Computed values

DFT-r2SCAN predicts that Mg4Al in Immm, orthorhombic has a formation enthalpy of 0.0 eV atom⁻¹.
DFT-r2SCAN gives Sr3NiRhO6 in R-3c a formation enthalpy of -2.2 eV atom⁻¹.
r²SCAN+rVV10 predicts that InSbS3 in Pnma, orthorhombic has a formation enthalpy of -0.6 eV atom⁻¹.
DFT-r2SCAN gives Ca2MnGaO5 in Ima2 a formation enthalpy of -2.7 eV atom⁻¹.
DFT-r2SCAN predicts that a random alloy of Ga1.9Al0.1Se3 in Cc has a formation enthalpy of -0.7 eV atom⁻¹.
DFT-r2SCAN gives Eu3NbO6 in P2_1/c, monoclinic a formation enthalpy of -3.2 eV atom⁻¹.
DFT-r2SCAN gives SrCu2(BO3)2 in I-42m, tetragonal a formation enthalpy of -2.1 eV atom⁻¹.
DFT-r2SCAN predicts that a configurationally random alloy of Sc2S0.35Se2.65 in Fddd, orthorhombic has a formation enthalpy of -2.0 eV atom⁻¹.
DFT-r2SCAN predicts that a configurationally random alloy of Lu2Ru0.75Sn1.25O7 in Fd-3m, cubic has a formation enthalpy of -2.6 eV atom⁻¹.
DFT-r2SCAN predicts that gamma-Sr3WO6 has a formation enthalpy of -3.0 eV atom⁻¹.
DFT-r2SCAN predicts that Cu2In2O5 in Pna2_1, orthorhombic has a formation enthalpy of -1.3 eV atom⁻¹.
DFT-r2SCAN gives Be2SnGeP4 in I-4, tetragonal a formation enthalpy of -0.3 eV atom⁻¹.
DFT-r2SCAN predicts that D024 HfPd3 has a formation enthalpy of -0.9 eV atom⁻¹. Experimentally, HfPd3 (P63/mmc) has a formation enthalpy of -354 kJ/mol (powder, direct synthesis calorimetry).
r²SCAN+rVV10 predicts that FePtTe4 in P2/m, monoclinic has a formation enthalpy of -0.2 eV atom⁻¹.
DFT-r2SCAN predicts that Ti3CN2 in Immm has a formation enthalpy of -1.7 eV atom⁻¹.
DFT-r2SCAN predicts that Y5Hf3N8 in R-3m, rhombohedral has a formation enthalpy of -2.0 eV atom⁻¹.
DFT-r2SCAN gives Cu2ZnSiS4 in Pc, monoclinic a formation enthalpy of -0.7 eV atom⁻¹.
DFT-r2SCAN predicts that a configurationally random alloy of Ge0.119Sn0.881O2 in P4_2/mnm, tetragonal has a formation enthalpy of -1.8 eV atom⁻¹.
r²SCAN+U+rVV10 predicts that Co3CrO8 in C2/m, monoclinic has a formation enthalpy of -1.0 eV atom⁻¹.
r²SCAN+rVV10 gives Hf(SO4)2·4H2O in Fddd, orthorhombic a formation enthalpy of -1.6 eV atom⁻¹.
DFT-r2SCAN predicts that a configurationally random alloy of BaW0.1Mo0.9O4 in I4_1/a, tetragonal has a formation enthalpy of -2.8 eV atom⁻¹.
r²SCAN+rVV10 gives a random alloy of In0.246Ga0.754P in F-43m a formation enthalpy of -0.5 eV atom⁻¹.
DFT-r2SCAN gives La3AlO6 in Cmc2_1, orthorhombic a formation enthalpy of -3.6 eV atom⁻¹.
r²SCAN+U+rVV10 predicts that LiMnI3 in C2/m has a formation enthalpy of -1.0 eV atom⁻¹.